Al₂CoRh (Imm2, orthorhombic) / MACE-MPA-0 (machine-learned potential) / ΔHf -0.83 eV atom⁻¹
Fe₂MnNi₈Pt (P4mm, tetragonal) / vdW-DF-cx (remark: doubtful: it includes the strain energy of another functional's geometry) / ΔHf -0.09 eV atom⁻¹
Bi₂LiO₇Sc (C2, monoclinic) / LDA / ΔHf -1.77 eV atom⁻¹
beta-lithium metatitanate (C2/c, monoclinic) / GGA-PBE / ΔHf -2.67 eV atom⁻¹; vs experiment: formation enthalpy = -1671 kJ/mol, or -2.886 eV/atom (298.15 K, National Bureau of Standards selected value)